Calculated properties

tantalum (Im3̄m, No. 229), B–vacancy complex, B coordinated by 9 Ta / DFT (r2SCAN) / net Bader charge of boron -1.22 e / B Bader volume 14.8 Å³
amorphous oxide with a metal composition of In:Ga:Zn = 3:1:2, O atom (bonded to 2 In and 1 Zn; 3.06 Å from the defect) at an O vacancy (charge +2; the missing O was bonded to 2 In and 1 Zn; nearest metals Zn at 2.2 Å, In at 2.6 Å, In at 2.6 Å, Zn at 2.9 Å and In at 3.1 Å) / LAK on r2SCAN geometries (remark: such values missed their lab check; a learned potential made the glass) / C_Q(¹⁷O) 4.94 MHz
zinc-blende GaAs (F-43m), O on As's site next to a vacancy of Ga, net spin 1 μB at charge -1 and 0 μB at charge -2 / hybrid DFT (HSE06) (remark: such energies were too low in their lab check) / vertical PL energy, conduction band electron captured by the defect at q = -1 0.63 eV / Franck-Condon photoionization energy for electron release from charge -2 1.00 eV / E_em for hole capture at q = -2 (vertical, if radiative) 0.35 eV / vertical optical ionization energy, hole to the valence band, initial charge state -1 0.73 eV
HCl adsorbate on Si-terminated NbSi₂(101̄2) bearing 13.7 O atoms nm⁻², 1.53 nm² of surface per periodic cell / RPBE//rev-vdW-DF2 (remark: the same calculation in rev-vdW-DF2 missed its lab check on clean surfaces; the surface itself rearranges; the layer rearranges into a lower form than its reference; an adsorbed state may be short-lived; only a state on top of the layer, and a chemisorbed one may have been missed; may include a further rebuilding of the surface) / E_ad (negative = bound) 0.00 eV
N_O with added H near the a-HfO₂/a-InGa₃Zn₂O₈ interface, distance from interface 1 into the amorphous InGa₃Zn₂O₈: 0.6 Å / hybrid DFT (HSE06) (remark: one site in one model; not checked against measurements) / binding energy with respect to atomic H (positive = exothermic binding), q = 0 → 0 4.57 eV / energy released on binding a free H atom, with the Fermi level at the conduction-band minimum of amorphous InGa₃Zn₂O₈ 4.12 eV
the reaction Al(iPr-amd)I* → AlI* + iPr-amd* on Al-terminated NiAl(100), iPr-amd: N,N'-diisopropylacetamidinate / harmonic transition-state theory on optB88-vdW//rev-vdW-DF2 (remark: the same calculation in rev-vdW-DF2 missed its lab check on barriers; DFT didn't follow the whole path) / log10(k_1/s⁻¹), forward step, T = 200 °C 2.9 / log10(k_1/s⁻¹), forward step, T = 300 °C 4.7 / log10(k_1/s⁻¹), forward step, T = 400 °C 5.9 / log10(k_rev/s⁻¹) at 300 °C, per site at unit coverages 0.2
bare Pnma-NiSi(010) (shortest cell edge along b), C atom (bonded to 3 H and N; one of 3 alike) of intact adsorbed NMe3, surface coverage 0.89 nm⁻² / r2SCAN on r2SCAN+rVV10 geometries (remark: the thin slab distorts; the surface is metastable, as it has a lower form) / Bader charge on C in the ground state 0.28 e / Bader charge of C with the core hole (hole charge included) -0.83 e / gain in QTAIM electron population of the adsorbate due to the core hole (exaggerates the charge transfer) 0.32 / range (max − min) of C 1s shifts over like atoms in the initial-state approximation 0.15 eV
surface reaction N₂O* → NO* + N* over Ru(0001) in the presence of 2.5 adsorbed acac groups per nm², 1.59 nm² cell, acac: acetylacetonate / r2SCAN+rVV10//rev-vdW-DF2 (remark: the same calculation in rev-vdW-DF2 missed its lab check on clean surfaces' barriers; the clean surface's value is doubtful; the clean surface's cell may differ in width) / difference in gas-referenced transition-state energy between the covered and clean surfaces (covered − clean) 0.07 eV
Si₀.₅Ge₀.₅(100)-(2×1) with the dangling bond of every dimer atom saturated by one Cl, surface Si atom (bonded to Cl and Ge, and to 2 O of the adsorbate; 1.4 Å below the adsorbate-free surface's top heavy atom) beside reacted O2 (split into 2 × O (on Si)), surface coverage 0.82 nm⁻² / PBEsol ΔSCF on r2SCAN+rVV10 geometries (remark: one random arrangement of the alloy; other products may be lower) / BE(Si 2p3/2) relative to E_vac of the surface prior to adsorption (single-line experimental calibration) 107.40 eV / Si 2p3/2 chemical shift referenced to the substrate's own Si 2p3/2 line 2.04 eV
gaseous Fe(CO)3(PF3), name: tricarbonyl(trifluorophosphine)iron / binary-encounter-Bethe (BEB) theory on Hartree-Fock orbitals with an ωB97M-V threshold (remark: not checked against measurements; its ionization threshold is unsure; a ground state's spin is unsure) / total electron-impact ionization cross section at 70 eV 14.3 Å² / total electron-impact ionization cross section at 100 eV 15.2 Å² / total electron-impact ionization cross section at 200 eV 13.8 Å² / total electron-impact ionization cross section at 500 eV 9.11 Å² / total electron-impact ionization cross section at 1000 eV 5.80 Å²
an extra Ga atom in amorphous Ga2O3, Fermi level at mid-gap / DD-PBE0 on r2SCAN geometries (remark: not checked against measurements; a learned potential made the glass) / energetically favoured charge state 3 e
4H-silicon carbide, titanium–silicon complex (TiSi–SiC), 4H polytype, charge -1, spin 1/2, on the quasi-cubic site of C and the quasi-cubic site of Si, about Cs symmetry, nucleus: Si with 4 C at 1.83 to 1.90 Å, 3.23 Å from the atom with the most spin, mean of 2 alike / hybrid DFT (HSE06) (remark: the isotropic part lacks core polarization) / ²⁹Si a_iso -21.0 MHz / anisotropic ²⁹Si hyperfine constant b (A∥ = a + 2b) -1.14 MHz
reactant complex of the gas-phase abstraction Ti(N(CH3)2)2Cl2 + H → Ti(CH3NCH2)(N(CH3)2)Cl2 + H2, doublet spin state / ωB97X-D3(BJ) / S − S(separated reactants) at 298 K and 1 bar -64.3 J/(mol K) / Hirshfeld charge of the first reactant fragment -0.01 e / net spin population on the first reactant fragment 0.03
amorphous In-Ga-Zn oxide (In:Ga:Zn = 10:1:1), O atom (bonded to 4 In; 3.41 Å from the defect) (the lower in coupling of 2 such) at an O vacancy (charge +2; the missing O was bonded to 2 In and 1 Zn; nearest metals Zn at 2.2 Å, In at 2.3 Å, In at 2.9 Å, Ga at 3.0 Å and In at 3.6 Å) / DFT (r2SCAN) (remark: such values missed their lab check; a learned potential made the glass) / C_Q(¹⁷O) 0.89 MHz / quadrupolar asymmetry parameter η_Q 0.74
reaction SiF₃-OHf(OH)₃ + HF₂⁻ (aqueous Si–O cleavage, Hf silicate cluster model), with 3 extra explicit water molecules and 1 M etchant, via an associative route / PBE0-D3(BJ)/SMD//B3LYP-D4 (remark: this method missed its lab check; the change with temperature is unreliable; the metal has fewer neighbors than in many solids, so may react far more easily than its film; the metal may hold too few waters; forms with a further bridge, which can be much lower, were left out) / log10 of the reaction rate per bond in 1/s from the Eyring equation at 80 °C with 1 M etchant 5.4
HfOsP (P6̄2m, No. 189) / DFT (r2SCAN) (remark: the lattice has imaginary phonons at 295 K in one or more functionals) / cell parameter a 6.3829 Å / unit cell dimension c 3.8337 Å [experiment: a = 6.417, c = 3.792 Å (powder X-ray diffraction)]